compound; space group; case; lab value; theory; remark; result
alpha-VIr; Cmmm; -; a = 5.791, b = 6.756, c = 2.796 Å (diffraction, on the paper's own axes); revPBE; -; "length of lattice vector a 5.838 Å; lattice parameter b 6.780 Å; c lattice constant 2.824 Å"
orthorhombic LiMgVO4; Cmcm; -; volume 10.80 Å³/atom (293 K, diffraction); B3LYP; -; volume 10.9 Å³ per atom
tetragonal UAs2; P4/nmm; -; volume 21.15 Å³/atom (diffraction); revPBE; -; volume 21.5 Å³ per atom
blue gold (AuIn2); -; -; -; B3LYP; -; bulk modulus B 43 GPa
orthorhombic SrB4O7; Pmn2_1; -; -; DFT-r2SCAN; -; binding energy per atom relative to free atoms 6.65 eV per atom
orthorhombic SbSBr; Pnma; -; -; r2SCAN, corrected for spin-orbit coupling; -; ΔE_f -0.50 eV per atom
CeRhIn5; P4/mmm; -; -; r2SCANh; -; volume 23.6 Å³ per atom
rock-salt CaSe; Fm-3m; -; -; rVV10; -; "C33 112 GPa; C44 27.2 GPa; C66 27.2 GPa"
V5Si3; I4/mcm; -; volume 13.21 Å³/atom (diffraction); DFT-r2SCAN; -; volume 12.8 Å³ per atom
CsCl-type CsI; Pm-3m; -; shear modulus 7.4 GPa (298 K, Hill average of single-crystal elastic constants, ultrasonic), Young's modulus 18 GPa, Poisson's ratio 0.255 (298 K, adiabatic, Hill average of single-crystal elastic constants, ultrasonic), C11 24.6 GPa (B2, single crystal, 298 K), C12 6.6 GPa (CsCl structure, 298 K, adiabatic); optB88-vdW; -; "aggregate shear modulus 8.72 GPa; isotropic Young's modulus 21.7 GPa; isotropic Poisson's ratio 0.245; C11 26.5 GPa; C12 8.1 GPa; C13 8.1 GPa"
zinc-blende BeS; F-43m; on the r2SCAN structure; formation enthalpy -233 kJ/mol (298 K, thermochemical tables); RPA; -; ΔE_f -1.33 eV per atom
monoclinic Li(H2SeO3)(HSeO3); Pc; -; formation enthalpy -1371.7 kJ/mol (single crystal, 298.15 K, solution calorimetry); revPBE; it relaxed far from the starting structure; ΔE_f -0.94 eV per atom
zinc-blende AlAs; -; -; longitudinal speed of sound 5.7 km/s (approximate, derived from GaAs/AlAs superlattice line frequencies with elastic model, along growth axis, Raman folded acoustic phonons), Debye temperature 417 K (cubic, 300 K); DFT-r2SCAN; -; "v_L 6.06 km/s; transverse sound velocity 3.49 km/s; Debye temperature θ_D 403 K"
monoclinic CsLaP4O12; P2_1; -; -; LAK; -; "length of lattice vector a 7.268 Å; lattice parameter b 9.341 Å; c lattice constant 8.853 Å; unit cell parameter beta 99.36 °"
cubic TiRh3; Pm-3m; -; Debye temperature 526 K (calorimetric); vdW-DF-cx; -; "v_L 6.44 km/s; transverse sound velocity 3.63 km/s; Debye temperature θ_D 497 K"
monoclinic KB3O5; P2_1/c; -; -; DFT (LDA); -; "length of lattice vector a 9.095 Å; lattice parameter b 6.584 Å; c lattice constant 20.803 Å; unit cell parameter beta 94.58 °"